DFT results

RbAgSiBr6 (space group P312) by DFT-r2SCAN (remark: without LO-TO splitting) => highest optical phonon frequency at Γ 325 1/cm
orthorhombic MgCo2AsP (space group Fmm2), I4mm site ordering by DFT-r2SCAN => unit cell dimension a 5.372 angstrom, unit-cell parameter b 5.373 angstrom, cell length c 9.423 angstrom, theoretical density 6.058 g/cm3, average nearest-neighbour interatomic distance 2.345 angstrom
hexagonal mercury telluride (space group P63/mmc), at 1 GPa by optB86b-vdW => average volume per atom 34 Å3/atom [measured: HgTe (F-43m) at ambient pressure: volume = 34.01 Å³/atom (diffraction)]
orthorhombic In2CuTiS4 (space group Amm2), constrained to the In2CuMnS4 lattice by PBEsol+DMFT => computed band gap 0.0 eV
orthorhombic Co10Au2In3Bi (space group Pmmm) by DFT-PBEsol => average volume per atom 14 Å3/atom
Hf2Nb2WC5 (space group R3m) by MACE-MPA-0 (machine-learned potential) (remark: without LO-TO splitting) => highest optical phonon frequency at Γ 669 1/cm
tetragonal Ta4V5 (space group I4/mmm), constrained to the Ta4Nb5 lattice by DFT-PBEsol => C33 152.3 GPa, C44 22.57 GPa, Poisson's ratio (Voigt–Reuss–Hill average) 0.379, vL (polycrystal) 3.721 km/s, vt (polycrystal) 1.645 km/s, θD from elastic constants 212.6 K
ceria (CeO2) (space group Fm-3m) by HSEsol => computed Eg^dir 3.851 eV [measured: smallest direct gap = 3.27 eV (cubic fluorite, powder, UV-vis absorption)]
tetragonal IrNi5Cu4 (space group P4/mmm) by SOGGA => N(E) within ~0.2 eV of EF 1.382 states/eV per atom
monoclinic Sn5SiC4 (space group Cm), at 4 GPa by OFR2 => N(E) within ~0.2 eV of EF 0.327 states/eV per atom
orthorhombic Ir3Co4 (space group Immm), at 6 GPa by BEEF-vdW => magnetization M 0.7 Bohr magnetons per atom
orthorhombic Zr2I5Br (space group Amm2) by r2SCAN+D3(BJ) => shear modulus (VRH average) 8.21 GPa, E_VRH 19.99 GPa, Poisson's ratio (Voigt–Reuss–Hill average) 0.218
NaHoO2 (space group C2/m), P2/m order with 50% unlike pairs by DFT-r2SCAN => magnetization M 1.0 Bohr magnetons per atom
tetragonal K2Ca2SbBi (space group P4mm) by CAM-B3LYP => computed band gap 4.2 eV
orthorhombic Zr4Ti2VBi (space group Amm2) by HSE12s => computed band gap 0.0 eV
monoclinic Cd3SbI3 (space group Pm) by optB88-vdW => formation enthalpy -0.6 eV per atom
cubic YGaCl6 (space group Fm-3m) by SevenNet-0 (machine-learned potential) => vL (polycrystal) 4.973 km/s, vt (polycrystal) 2.717 km/s, θD from elastic constants 283.4 K
Co4NiPt4Cu (space group Cm), at 3 GPa by MACE-MPA-0 (machine-learned potential) => average volume per atom 13 Å3/atom
rhombohedral NbVRu3Si2 (space group R3m), (0001) biaxial strain, ε = +3% by DFT-r2SCAN => average volume per atom 15 Å3/atom
Fe2Si (space group P-3m1), +0.5% biaxial strain in the (0001) plane by MACE-MPA-0 (machine-learned potential) => total energy per atom referenced to zero strain 0.788 meV per atom, ⟨σ∥⟩ (tension positive) 2.275 GPa
orthorhombic WTe3 (space group Cmcm) by vdW-DF-cx => N(E) within ~0.2 eV of EF 0.456 states/eV per atom
monoclinic ZrTi4Ir (space group C2/m), (001) biaxial strain, ε = +1.5% by DFT-PBEsol => N(E) within ~0.2 eV of EF 1.215 states/eV per atom, total energy per atom referenced to zero strain 4.638 meV per atom, ⟨σ∥⟩ (tension positive) 3.349 GPa
rhombohedral In6GaP7 (space group R3) by DFT-PBEsol => bulk modulus B0 69 GPa
tetragonal V5Te4 (space group I4/m), at 6 GPa by DFT-r2SCAN (remark: doubtful: the run may have ended in a false, metastable or unconverged electronic or spin state) => unit cell dimension a 9.429 angstrom, cell length c 3.891 angstrom, theoretical density 7.346 g/cm3, average nearest-neighbour interatomic distance 2.617 angstrom, minimum first-shell distance around V 2.502 angstrom, longest center-to-vertex distance in the V coordination polyhedron 2.778 angstrom
tetragonal BaAg2Ge2 (space group I4/mmm), under uniaxial strain of +2.4% in the [100] direction, other dimensions fixed by DFT-PBEsol => computed band gap 0.0 eV
L21 MnFe2Si by DFT-HSE06 => magnetization M 1.9 Bohr magnetons per atom [measured: saturation moment per atom = 0.4625 μB (2 K, spontaneous magnetization)]
Ti3GaC2 MAX phase by DFT-PBEsol => average volume per atom 12 Å3/atom
orthorhombic MgRh4In3 (space group Cmmm) by BLYP (remark: doubtful: it includes the strain energy of another functional's geometry) => formation enthalpy -0.3 eV per atom
Co4Ga3Sn (space group R-3m) by MACE-MPA-0 (machine-learned potential) => C44 49.33 GPa, Poisson's ratio (Voigt–Reuss–Hill average) 0.357, vL (polycrystal) 5.029 km/s, vt (polycrystal) 2.372 km/s, θD from elastic constants 340.0 K
Ca3Sc2O6 (space group I4/mmm) by DFT-HSE06 => average volume per atom 14 Å3/atom
AuAgSn4 (space group I-4m2) by DFT-PBEsol => formation enthalpy 0.0 eV per atom
BiNO2F6 (space group Cmmm) by HSE06+D3 => computed Eg^dir 5.312 eV